Relaxed structures from a DFT study of interstitial Mn in ZrSiO4 (I41/amd)

They can include metastable forms and reference structures, such as a clean host or a free molecule. Learned potentials proposed many of the starting structures, and made any amorphous part.

A periodic cell (MnO168Si42Zr42, charge -3), relaxed in r2SCAN:
253
Lattice="-13.2452 0 5.988 -6.6226 -13.2452 0 3.3113 3.3113 14.9701" pbc="T T T"
O -4.519 -8.253 0.293
Si -3.313 -4.97 0.756
O -6.919 -12.848 1.137
O -6.621 -10.36 1.223
O -9.912 -12.804 1.813
O -3.311 -6.187 1.827
O -3.318 -3.747 1.826
Si -6.623 -4.967 2.242
Zr -3.309 -1.645 2.242
Si -6.33 -11.595 2.342
O -7.844 -8.235 2.679
O -5.408 -8.25 2.704
O -1.242 -1.677 2.695
O -5.407 -1.644 2.669
O -11.983 -11.583 3.311
O -7.741 -11.649 3.342
O -7.843 -4.947 3.317
O -5.404 -4.947 3.316
O -5.486 -10.899 3.627
Zr -9.851 -11.587 3.73
Zr -3.314 -4.98 3.738
Si -6.623 -1.64 3.742
Si -6.64 -8.24 3.767
Zr -9.931 -4.942 3.751
O -9.908 -9.482 4.177
O -9.936 -7.041 4.179
O -3.31 -7.049 4.184
O -3.325 -2.879 4.171
O -9.95 -2.848 4.172
O -3.313 -0.436 4.166
O -13.267 -9.488 4.802
O -13.241 -7.051 4.81
O -6.605 -6.989 4.811
O -6.612 -2.861 4.81
O -6.624 -0.425 4.815
O 0.031 -0.407 4.833
O -6.833 -9.357 4.935
Si -9.941 -8.264 5.249
Zr -13.248 -4.966 5.247
Zr -6.616 -4.938 5.242
Si -3.314 -1.655 5.236
Si -9.927 -1.61 5.237
Zr -13.331 -11.584 5.251
Zr -6.637 -11.492 5.259
O -15.439 -11.649 5.64
O -11.198 -11.583 5.67
O -8.751 -11.572 5.672
O -11.15 -4.957 5.67
O -8.712 -4.957 5.669
O -4.528 -4.957 5.669
O -2.086 -4.957 5.668
O -11.175 -8.286 6.304
O -4.537 -8.298 6.299
O -15.329 -8.241 6.307
O -8.692 -1.674 6.285
O -2.09 -1.652 6.305
O -11.146 -1.648 6.322
O -4.53 -1.648 6.313
O -8.754 -8.214 6.36
Si -16.85 -11.595 6.639
Si -9.982 -11.581 6.732
Zr -13.26 -8.283 6.737
Si -9.931 -4.967 6.744
Si -3.307 -4.963 6.739
Zr -13.294 -1.656 6.693
Zr -6.627 -1.63 6.743
Zr -6.643 -8.236 6.753
O -13.262 -3.774 7.146
O -13.298 -10.365 7.157
O -6.649 -10.339 7.198
O -13.236 -6.198 7.169
O -6.624 -6.155 7.17
O -6.606 -3.726 7.167
O -6.645 0.443 7.173
O -0.042 0.441 7.196
Mn -11.59 0.133 7.485
O -16.558 -10.361 7.759
O -9.956 -10.363 7.813
O -9.95 -6.191 7.813
O -3.312 -6.185 7.808
O -9.909 -3.77 7.83
O -3.305 -3.744 7.811
O -9.638 0.398 7.845
O -3.326 0.444 7.811
Si -13.302 -11.577 8.244
Si -6.649 -11.576 8.246
Zr -16.563 -8.337 8.235
Zr -9.943 -8.275 8.242
Zr -3.312 -8.292 8.224
Si -13.246 -4.97 8.233
Si -6.613 -4.94 8.242
Zr -3.3 -1.649 8.228
Zr -9.886 -1.654 8.277
O -12.033 -1.647 8.648
O -14.459 -8.256 8.655
O -12.025 -8.278 8.665
O -7.848 -8.251 8.677
O -5.405 -8.253 8.66
O -7.785 -1.679 8.665
O -5.365 -1.646 8.674
O -1.218 -1.646 8.657
O -14.479 -11.551 9.347
O -12.045 -11.575 9.287
O -14.462 -4.962 9.31
O -12.026 -4.957 9.309
O -7.831 -4.955 9.316
O -5.391 -4.949 9.309
O -1.244 1.675 9.322
O 1.202 1.661 9.307
Zr -16.73 -11.645 9.585
Zr -9.967 -11.585 9.732
Si -13.249 -8.262 9.733
Si -6.618 -8.262 9.739
Zr -9.929 -4.964 9.729
Zr -3.299 -4.981 9.741
Si -6.585 -1.653 9.743
Si -13.254 -1.61 9.731
Si 0.001 -1.631 9.726
O -16.497 -9.496 10.139
O -3.298 -7.068 10.148
O -9.927 -9.492 10.164
O -9.926 -7.055 10.164
O -9.918 -2.906 10.202
O -3.292 -2.878 10.161
O -9.941 -0.463 10.193
O -3.307 -0.435 10.158
O -13.237 -9.471 10.815
O -6.628 -9.49 10.795
O -13.242 -7.038 10.802
O -6.615 -7.038 10.805
O -6.595 -2.872 10.816
O -13.229 -2.847 10.798
O -6.604 -0.436 10.814
O -0.008 -0.414 10.797
Zr -13.308 -11.574 11.21
Si -16.551 -8.296 11.215
Si -9.914 -8.274 11.238
Si -3.309 -8.301 11.225
Zr -6.609 -4.96 11.238
Zr -13.245 -4.94 11.224
Si -3.305 -1.656 11.229
Zr -0.019 1.678 11.225
Si -9.928 -1.671 11.254
O -4.516 -4.964 11.646
O 2.075 1.648 11.635
O -4.553 1.658 11.642
O -17.811 -11.677 11.713
O -15.325 -11.614 11.69
O -11.151 -4.968 11.659
O -8.705 -4.972 11.658
O -2.077 -4.991 11.666
O -2.114 1.657 11.656
O -15.339 -8.271 12.306
O -11.141 -8.267 12.3
O -8.696 -8.272 12.311
O -4.543 -8.296 12.256
O -11.143 -1.674 12.332
O -8.702 -1.665 12.321
O -4.525 -1.657 12.301
O -2.087 -1.643 12.301
Zr -13.24 -8.267 12.72
Zr -6.559 -8.263 12.746
Si -9.927 -4.967 12.725
Si -3.306 -4.986 12.74
Zr -13.237 -1.618 12.715
Zr -6.614 -1.638 12.733
Zr -0.001 -1.632 12.724
Si -9.938 1.628 12.716
Si -3.34 1.654 12.721
O -6.647 -10.365 13.144
O -13.244 -6.168 13.144
O -6.62 -6.161 13.148
O -13.245 -3.725 13.14
O -0.03 0.448 13.14
O -13.243 -10.354 13.153
O -6.614 -3.731 13.158
O -6.621 0.439 13.161
O -16.571 -10.382 13.786
O -9.955 -10.368 13.792
O -9.926 -6.184 13.798
O -3.368 -6.184 13.817
O -9.918 -3.748 13.799
O -3.304 -3.738 13.782
O -9.919 0.427 13.825
O -3.334 0.435 13.795
Zr -9.905 -8.277 14.224
Si -6.609 -4.951 14.229
Si -13.242 -4.945 14.211
Zr -9.925 -1.651 14.235
Zr -3.306 -1.669 14.23
Si -6.628 1.668 14.218
Si -0.041 1.663 14.216
Zr -3.138 -8.335 14.366
O -14.457 -8.267 14.634
O -12.011 -8.254 14.626
O -5.39 -8.241 14.607
O -7.825 -8.263 14.669
O -12.02 -1.64 14.653
O -7.834 -1.647 14.659
O -5.399 -1.644 14.653
O -1.221 -1.632 14.653
O -7.832 -4.96 15.298
O -14.46 -4.945 15.283
O -12.014 -4.938 15.274
O -5.401 -4.938 15.307
O 1.159 1.63 15.292
O -7.847 1.671 15.29
O -5.409 1.661 15.292
O -1.26 1.665 15.284
Si -13.23 -8.263 15.7
Si -6.567 -8.267 15.712
Zr -9.916 -4.963 15.715
Zr -3.296 -5.025 15.722
Si -6.615 -1.64 15.73
Zr -9.946 1.659 15.702
Zr -3.328 1.662 15.72
O -16.576 -9.503 16.106
O -9.924 -9.488 16.139
O -9.915 -7.049 16.142
O -9.911 -2.868 16.138
O -3.308 -2.873 16.14
O -3.316 -0.429 16.146
O -9.937 -0.436 16.153
O -13.211 -9.491 16.751
O -6.568 -7.051 16.797
O -13.225 -7.027 16.75
O -6.618 -2.858 16.803
O -13.245 -2.848 16.785
O -6.62 -0.418 16.798
Si -9.888 -8.27 17.22
Zr -6.6 -4.962 17.224
Zr -13.218 -4.928 17.201
Si -9.93 -1.656 17.22
Zr -6.637 1.693 17.219
O -8.689 -4.969 17.649
O -11.108 -4.9 17.593
O -8.728 1.641 17.609
O -4.536 1.668 17.644
O -15.305 -8.358 18.219
O -11.12 -8.261 18.278
O -11.156 -1.665 18.281
O -8.71 -1.66 18.29
Zr -13.234 -8.184 18.689
Si -9.922 -4.956 18.704
Si -9.943 1.64 18.687
O -13.026 -6.05 19.018
O -13.263 -3.684 19.143
O -6.657 2.905 19.117
O -9.951 0.405 19.74
O -9.929 2.848 19.749
Si -13.221 -4.934 20.188
O -14.382 -7.59 20.322
O -12.03 -1.649 20.635

A periodic cell (MnO168Si42Zr42, charge -2, atomic moments summing to 1.1 μB), relaxed in r2SCAN with forces of up to 0.13 eV/Å left:
253
Lattice="-13.2452 0 5.988 -6.6226 -13.2452 0 3.3113 3.3113 14.9701" pbc="T T T"
O -4.527 -8.276 0.295
Si -3.314 -4.975 0.752
O -6.866 -12.849 1.053
O -6.617 -10.372 1.184
O -9.916 -12.813 1.805
O -3.315 -6.193 1.821
O -3.315 -3.752 1.822
Si -6.624 -4.973 2.243
Zr -3.315 -1.656 2.241
Si -6.331 -11.605 2.296
O -5.405 -8.275 2.699
O -7.845 -8.248 2.671
O -5.407 -1.651 2.67
O -1.237 -1.676 2.679
O -7.725 -11.658 3.306
O -11.99 -11.593 3.313
O -7.844 -4.958 3.317
O -5.405 -4.954 3.317
O -5.431 -11.017 3.602
Zr -9.856 -11.596 3.725
Zr -9.931 -4.956 3.748
Zr -3.317 -4.977 3.733
Si -6.623 -1.649 3.745
Si -6.639 -8.252 3.757
O -9.909 -9.495 4.169
O -9.938 -7.054 4.175
O -3.315 -7.05 4.177
O -9.933 -2.863 4.171
O -3.318 -2.883 4.168
O -3.307 -0.441 4.158
O -13.271 -9.502 4.809
O -13.243 -7.065 4.811
O -6.609 -7.008 4.808
O -6.617 -2.87 4.814
O -6.628 -0.435 4.822
O 0.038 -0.423 4.823
O -6.788 -9.389 4.909
Zr -6.627 -11.519 5.241
Si -9.941 -8.279 5.244
Zr -13.249 -4.985 5.244
Zr -6.619 -4.948 5.241
Si -3.312 -1.658 5.232
Si -9.924 -1.632 5.241
Zr -13.327 -11.597 5.256
O -15.456 -11.659 5.675
O -11.192 -11.594 5.668
O -8.741 -11.583 5.656
O -11.153 -4.969 5.67
O -8.713 -4.975 5.665
O -4.53 -4.962 5.666
O -2.088 -4.965 5.665
O -15.332 -8.255 6.312
O -11.171 -8.299 6.304
O -4.534 -8.295 6.301
O -8.747 -8.238 6.345
O -11.15 -1.689 6.316
O -8.697 -1.673 6.304
O -4.527 -1.654 6.311
O -2.09 -1.655 6.303
Si -16.853 -11.604 6.682
Si -9.97 -11.591 6.723
Zr -13.256 -8.293 6.736
Zr -6.645 -8.253 6.746
Si -9.931 -4.989 6.74
Si -3.309 -4.965 6.734
Zr -13.308 -1.704 6.688
Zr -6.62 -1.645 6.742
O -13.27 -3.796 7.146
O -13.286 -10.375 7.159
O -6.64 -10.351 7.186
O -13.236 -6.215 7.169
O -6.625 -6.169 7.166
O -6.614 -3.736 7.167
O -6.641 0.431 7.179
O -0.022 0.433 7.184
Mn -11.593 0.083 7.482
O -16.565 -10.374 7.798
O -9.942 -10.375 7.808
O -9.949 -6.209 7.811
O -3.314 -6.185 7.806
O -9.904 -3.794 7.83
O -3.306 -3.746 7.807
O -3.312 0.436 7.806
O -9.698 0.396 7.928
Si -13.277 -11.586 8.242
Si -6.634 -11.585 8.237
Zr -16.561 -8.332 8.23
Zr -9.943 -8.289 8.235
Zr -3.317 -8.286 8.223
Si -13.248 -4.991 8.236
Si -6.619 -4.954 8.239
Zr -3.297 -1.654 8.227
Zr -9.873 -1.702 8.283
O -14.461 -8.27 8.656
O -12.025 -8.292 8.664
O -7.851 -8.266 8.672
O -5.407 -8.266 8.656
O -12.028 -1.686 8.654
O -7.784 -1.68 8.672
O -5.364 -1.653 8.67
O -1.216 -1.651 8.655
O -12.03 -11.584 9.292
O -14.464 -4.979 9.311
O -12.026 -4.969 9.307
O -7.834 -4.968 9.316
O -5.396 -4.957 9.305
O -1.228 1.664 9.316
O 1.213 1.655 9.303
O -14.453 -11.553 9.351
Zr -16.615 -11.596 9.7
Si -13.249 -8.273 9.732
Si -6.622 -8.271 9.732
Zr -9.93 -4.983 9.733
Zr -3.304 -4.972 9.731
Si -6.58 -1.658 9.744
Si -13.256 -1.632 9.728
Si 0.001 -1.644 9.727
Zr -3.324 1.652 9.727
O -3.323 -7.067 10.143
O -16.477 -9.49 10.162
O -9.931 -9.504 10.16
O -9.933 -7.065 10.161
O -9.912 -2.906 10.197
O -3.295 -2.877 10.158
O -9.977 -0.457 10.202
O -3.304 -0.436 10.156
O -13.239 -9.482 10.816
O -6.62 -9.495 10.797
O -6.614 -7.052 10.804
O -13.242 -7.05 10.803
O -13.244 -2.862 10.799
O -6.596 -2.876 10.818
O -6.601 -0.437 10.812
O -0.003 -0.424 10.796
Zr -13.265 -11.581 11.221
Si -16.546 -8.277 11.226
Si -9.927 -8.285 11.233
Si -3.323 -8.296 11.213
Zr -13.246 -4.952 11.225
Zr -6.618 -4.966 11.232
Si -3.306 -1.657 11.228
Zr -0.011 1.666 11.224
Si -9.936 -1.675 11.256
O -4.527 -4.952 11.635
O -4.54 1.655 11.647
O 2.082 1.651 11.641
O -17.788 -11.651 11.717
O -15.334 -11.607 11.662
O -11.153 -4.974 11.658
O -8.709 -4.982 11.657
O -2.086 -4.986 11.66
O -2.103 1.656 11.655
O -15.335 -8.259 12.313
O -11.149 -8.279 12.3
O -8.708 -8.281 12.305
O -4.535 -8.29 12.286
O -11.146 -1.692 12.336
O -8.705 -1.663 12.316
O -4.526 -1.657 12.3
O -2.089 -1.648 12.3
Zr -13.241 -8.27 12.726
Zr -6.602 -8.268 12.734
Si -9.93 -4.975 12.726
Si -3.318 -4.967 12.724
Zr -13.239 -1.633 12.717
Zr -6.614 -1.648 12.733
Zr -0.003 -1.643 12.724
Si -9.925 1.631 12.733
Si -3.326 1.651 12.724
O -6.646 -10.367 13.145
O -13.245 -6.176 13.147
O -6.626 -6.17 13.144
O -13.247 -3.737 13.143
O -0.028 0.443 13.137
O -13.248 -10.363 13.152
O -6.62 -3.74 13.155
O -6.625 0.437 13.155
O -16.545 -10.382 13.795
O -9.949 -10.371 13.795
O -9.933 -6.194 13.799
O -3.39 -6.176 13.791
O -9.919 -3.757 13.799
O -3.305 -3.738 13.785
O -9.905 0.422 13.823
O -3.326 0.432 13.795
Zr -9.925 -8.282 14.228
Si -13.244 -4.954 14.217
Si -6.616 -4.96 14.227
Zr -9.927 -1.666 14.238
Zr -3.306 -1.667 14.23
Si -6.625 1.661 14.221
Si -0.044 1.657 14.212
Zr -3.252 -8.284 14.252
O -14.466 -8.274 14.643
O -12.023 -8.268 14.634
O -5.417 -8.238 14.603
O -1.222 -1.638 14.649
O -7.84 -8.27 14.662
O -12.019 -1.65 14.654
O -7.835 -1.654 14.656
O -5.401 -1.65 14.65
O -14.465 -4.957 15.286
O -12.017 -4.95 15.28
O -7.837 -4.97 15.297
O -5.405 -4.949 15.303
O 1.161 1.629 15.284
O -7.844 1.664 15.29
O -5.407 1.656 15.292
O -1.259 1.659 15.285
Si -13.24 -8.272 15.71
Si -6.592 -8.271 15.713
Zr -9.922 -4.972 15.719
Zr -3.304 -5.018 15.722
Si -6.617 -1.648 15.728
Zr -9.937 1.648 15.71
Zr -3.327 1.653 15.723
O -16.589 -9.506 16.113
O -9.935 -9.496 16.144
O -9.928 -7.059 16.146
O -9.915 -2.877 16.142
O -3.307 -2.878 16.142
O -3.318 -0.436 16.145
O -9.94 -0.445 16.153
O -13.227 -9.499 16.764
O -6.583 -7.057 16.795
O -13.233 -7.038 16.762
O -13.248 -2.86 16.788
O -6.62 -2.867 16.8
O -6.621 -0.427 16.796
Si -9.901 -8.279 17.227
Zr -6.608 -4.967 17.221
Zr -13.224 -4.942 17.205
Si -9.93 -1.664 17.222
Zr -6.63 1.678 17.22
O -8.696 -4.981 17.648
O -11.12 -4.923 17.605
O -8.722 1.624 17.608
O -4.534 1.662 17.646
O -15.327 -8.333 18.218
O -11.129 -8.272 18.294
O -11.157 -1.671 18.284
O -8.711 -1.664 18.293
Zr -13.244 -8.208 18.707
Si -9.926 -4.972 18.707
Si -9.932 1.637 18.688
O -13.074 -6.079 19.041
O -13.261 -3.701 19.145
O -6.662 2.888 19.128
O -9.956 0.404 19.747
O -9.891 2.856 19.74
Si -13.226 -4.945 20.195
O -14.437 -7.698 20.346
O -12.03 -1.659 20.632

A periodic cell (MnO168Si42Zr42, atomic moments summing to 3 μB), relaxed in r2SCAN:
253
Lattice="-13.2452 0 5.988 -6.6226 -13.2452 0 3.3113 3.3113 14.9701" pbc="T T T"
O -4.524 -8.301 0.324
Si -3.318 -4.967 0.747
O -6.618 -12.813 1.175
O -6.609 -10.377 1.175
O -9.934 -12.821 1.82
O -3.317 -6.191 1.813
O -3.318 -3.752 1.825
Si -6.61 -11.595 2.246
Si -6.629 -4.981 2.247
Zr -3.314 -1.663 2.249
O -7.834 -8.287 2.668
O -5.397 -8.283 2.673
O -5.407 -1.666 2.678
O -1.222 -1.654 2.668
O -7.827 -11.597 3.321
O -7.849 -4.973 3.319
O -5.41 -4.971 3.318
O -11.993 -11.702 3.386
Si -6.619 -8.282 3.742
Zr -9.941 -4.984 3.744
Zr -3.322 -4.969 3.741
Si -6.63 -1.665 3.746
Zr -9.902 -11.599 3.758
O -9.929 -9.508 4.172
O -9.917 -7.062 4.173
O -3.327 -7.059 4.155
O -9.937 -2.888 4.171
O -3.317 -2.879 4.171
O -3.299 -0.442 4.17
O -13.216 -9.5 4.795
O -6.624 -9.501 4.813
O -13.232 -7.051 4.833
O -6.629 -7.062 4.813
O -6.627 -2.88 4.82
O -6.654 -0.438 4.812
O -0.004 -0.433 4.815
Zr -6.612 -11.588 5.242
Si -9.933 -8.285 5.239
Zr -13.251 -4.959 5.242
Zr -6.632 -4.969 5.239
Si -9.936 -1.669 5.244
Si -3.314 -1.66 5.243
Zr -13.232 -11.588 5.254
O -15.333 -11.593 5.637
O -17.769 -11.599 5.659
O -11.146 -11.586 5.686
O -8.707 -11.592 5.671
O -11.16 -4.974 5.665
O -8.722 -4.97 5.668
O -4.545 -4.972 5.659
O -2.108 -4.971 5.663
O -15.328 -8.289 6.304
O -11.154 -8.282 6.312
O -8.719 -8.285 6.316
O -4.545 -8.279 6.301
O -11.157 -1.662 6.312
O -8.718 -1.67 6.316
O -2.097 -1.657 6.316
O -4.539 -1.648 6.308
Si -16.542 -11.595 6.727
Si -9.924 -11.588 6.749
Zr -13.244 -8.272 6.734
Zr -6.639 -8.276 6.733
Si -9.942 -4.971 6.739
Si -3.329 -4.967 6.735
Zr -13.25 -1.656 6.736
Zr -6.628 -1.659 6.736
O -13.248 -10.368 7.157
O -6.623 -10.363 7.158
O -13.254 -6.186 7.168
O -6.637 -6.187 7.159
O -13.25 -3.747 7.164
O -6.633 -3.747 7.16
O -6.624 0.44 7.158
O 0.001 0.448 7.161
O -16.541 -10.376 7.799
O -9.926 -10.368 7.819
O -9.946 -6.189 7.814
O -3.329 -6.19 7.804
O -9.947 -3.751 7.811
O -3.341 -3.744 7.802
O -9.92 0.431 7.798
O -3.304 0.436 7.817
Si -13.241 -11.587 8.233
Si -6.623 -11.578 8.235
Zr -16.557 -8.281 8.224
Zr -9.944 -8.278 8.239
Zr -3.353 -8.278 8.215
Si -13.255 -4.965 8.236
Si -6.641 -4.967 8.231
Zr -9.938 -1.66 8.232
Zr -3.315 -1.658 8.236
O -14.471 -8.277 8.658
O -12.034 -8.277 8.657
O -7.862 -8.276 8.662
O -5.426 -8.278 8.654
O -7.847 -1.653 8.656
O -5.41 -1.651 8.655
O -12.028 -1.65 8.657
O -1.224 -1.641 8.659
O -18.635 -11.594 9.303
O -14.46 -11.587 9.304
O -12.023 -11.585 9.304
O -14.475 -4.966 9.308
O -12.037 -4.965 9.31
O -7.863 -4.966 9.299
O -5.425 -4.968 9.305
O -1.221 1.672 9.306
O 1.219 1.674 9.305
Zr -16.55 -11.592 9.723
Si -13.252 -8.275 9.729
Si -6.643 -8.274 9.73
Zr -9.949 -4.968 9.735
Zr -3.34 -4.968 9.737
Si -13.248 -1.651 9.728
Si -6.628 -1.653 9.729
Si -0.001 -1.617 9.728
Zr -3.307 1.655 9.735
O -16.565 -9.501 10.144
O -3.329 -7.067 10.146
O -9.935 -0.436 10.148
O -9.956 -9.497 10.167
O -9.958 -7.06 10.165
O -9.938 -2.876 10.157
O -3.329 -2.872 10.154
O -3.315 -0.434 10.158
O -13.248 -9.493 10.804
O -6.634 -9.489 10.805
O -13.249 -7.057 10.806
O -6.643 -7.055 10.799
O -13.25 -2.871 10.796
O -6.636 -2.872 10.8
O -6.622 -0.433 10.799
O -0.001 -0.393 10.794
Si -16.573 -8.278 11.213
Si -9.957 -8.278 11.238
Si -3.327 -8.278 11.226
Zr -13.261 -4.957 11.226
Zr -6.646 -4.966 11.222
Si -9.937 -1.652 11.226
Si -3.318 -1.655 11.228
Zr -6.619 1.653 11.226
Zr 0.002 1.669 11.233
O -17.771 -11.592 11.644
O -15.332 -11.582 11.65
O -8.73 -4.984 11.646
O -2.17 -4.987 11.642
O -4.533 1.647 11.649
O -11.173 -4.969 11.661
O -4.58 -4.97 11.66
O -2.094 1.659 11.655
O 2.089 1.673 11.657
O -15.35 -8.271 12.275
O -11.165 -8.277 12.33
O -8.729 -8.283 12.306
O -4.546 -8.275 12.297
O -4.538 -1.66 12.3
O -2.1 -1.653 12.302
O -11.158 -1.648 12.294
O -8.714 -1.637 12.293
Si -16.555 -11.586 12.719
Zr -13.267 -8.275 12.709
Zr -6.621 -8.278 12.72
Si -9.945 -4.973 12.725
Si -3.359 -4.977 12.729
Zr -6.628 -1.66 12.723
Zr -13.25 -1.643 12.722
Zr -0.004 -1.641 12.725
Si -3.316 1.648 12.722
O -6.614 -6.194 13.141
O -6.619 -3.751 13.146
O -13.282 -3.734 13.122
O -6.624 0.434 13.141
O -13.221 -10.369 13.15
O -6.622 -10.366 13.155
O -13.279 -6.185 13.17
O -0.004 0.441 13.151
O -16.571 -10.364 13.786
O -9.944 -10.376 13.793
O -9.942 -6.192 13.801
O -3.325 -6.197 13.799
O -3.321 -3.754 13.797
O -9.901 -3.722 13.757
O -9.932 0.444 13.792
O -3.315 0.429 13.795
Zr -9.895 -8.297 14.218
Zr -3.32 -8.283 14.227
Si -6.578 -4.976 14.212
Si -13.3 -4.933 14.212
Zr -3.314 -1.669 14.218
Zr -9.938 -1.638 14.219
Si -6.621 1.648 14.217
Si -0.002 1.657 14.225
O -14.511 -8.391 14.577
O -7.82 -8.311 14.626
O -7.842 -1.655 14.64
O -5.404 -1.663 14.644
O -12.034 -1.629 14.634
O -1.228 -1.644 14.649
O -5.395 -8.278 14.651
O -12.05 -8.243 14.737
O -7.764 -4.994 15.301
O -5.358 -4.976 15.281
O -14.52 -4.921 15.273
O -12.064 -4.87 15.263
O -7.845 1.65 15.285
O -5.405 1.636 15.293
O -1.224 1.648 15.295
O 1.216 1.654 15.297
Si -13.371 -8.387 15.704
Si -6.615 -8.289 15.721
Zr -3.296 -4.976 15.72
Zr -9.845 -4.874 15.685
Si -6.625 -1.67 15.713
Zr -3.314 1.619 15.714
Zr -9.937 1.669 15.714
O -9.912 -9.554 16.137
O -16.563 -9.495 16.141
O -3.308 -2.886 16.145
O -9.948 -2.797 16.121
O -3.32 -0.452 16.143
O -9.657 -7.136 16.184
O -9.938 -0.389 16.151
Mn -11.602 -6.561 16.389
O -13.281 -9.563 16.8
O -13.531 -7.145 16.754
O -6.615 -7.078 16.802
O -6.615 -2.885 16.788
O -13.244 -2.804 16.813
O -6.63 -0.454 16.789
Si -9.83 -8.375 17.234
Zr -6.603 -4.979 17.207
Zr -13.331 -4.885 17.247
Si -9.941 -1.612 17.217
Zr -6.628 1.613 17.223
O -4.536 1.637 17.641
O -8.714 1.659 17.646
O -11.119 -4.908 17.652
O -8.664 -4.915 17.662
O -11.144 -8.239 18.204
O -15.367 -8.31 18.308
O -11.153 -1.625 18.299
O -8.718 -1.644 18.288
Zr -13.288 -8.302 18.718
Si -9.894 -4.943 18.715
Si -9.936 1.661 18.715
O -13.24 -6.196 19.128
O -6.618 2.865 19.145
O -13.271 -3.728 19.172
O -9.934 0.441 19.788
O -9.94 2.875 19.793
Si -13.24 -4.978 20.205
O -12.029 -1.648 20.638
